First-principles data

formula & space group & system & theory & remark & computed fundamental band gap from G₀W₀ [eV] & experiment \\
\hline
HgOS & Ama2, no. 40 & - & G₀W₀@r2SCAN & - & 3.36 & - \\
Tm$_4$Y$_3$P$_3$S$_6$ & P31m, no. 157 & against: TiO2 & G₀W₀@r2SCAN & 4f levels left out & 1.44 & - \\
NaReO$_4$ & I4$_1$/a, no. 88 & - & G₀W₀@r2SCAN & - & 6.35 & - \\
Li$_2$CaS$_2$ & P$\bar{3}$m1, no. 164 & - & G₀W₀@r2SCAN & - & 5.48 & - \\
LiTlBaMgMoO$_4$(PO$_4$)$_2$ & P$\bar{3}$, no. 147 & - & G₀W₀@r2SCAN & - & 4.99 & - \\
HgF$_2$·H$_2$O & P2$_1$/m, no. 11 & - & G₀W₀@r2SCAN & - & 4.63 & - \\
Na$_3$Pr$_2$YO$_6$ & C2/m, no. 12 & - & G₀W₀@r2SCAN & 4f levels left out & 6.46 & - \\
Na$_3$CaBiO$_5$ & C2/m, no. 12 & against: water & G₀W₀@r2SCAN & - & 3.65 & - \\
Ga$_3$AlO$_6$ & Pna2$_1$, no. 33 & - & G₀W₀@r2SCAN & - & 5.72 & Al0.5Ga1.5O3 (alloy, monoclinic beta, C2/m): band gap = 5.15 eV (film, XPS energy loss onset) \\
TiSnMoO$_7$ & P2$_1$/c, no. 14 & - & G₀W₀@r2SCAN & - & 3.17 & - \\
Ba3SrTi4O12 & I4mm & - & G₀W₀@r2SCAN & - & 3.55 & - \\
BiSbO$_3$(SeO$_4$) & P$\bar{3}$, no. 147 & - & G₀W₀@r2SCAN & - & 4.68 & - \\
LiZnSnSbO$_6$ & Pnn2, no. 34 & - & G₀W₀@r2SCAN & - & 4.59 & - \\
NbVO$_5$ & P4/n, no. 85 & - & G₀W₀@r2SCAN & - & 3.62 & - \\
KGaBr$_4$ & R3c, no. 161 & - & G₀W₀@r2SCAN & - & 6.47 & - \\
SbO$_2$(NO$_3$) & P2$_1$/c, no. 14 & - & G₀W₀@r2SCAN & - & 4.80 & - \\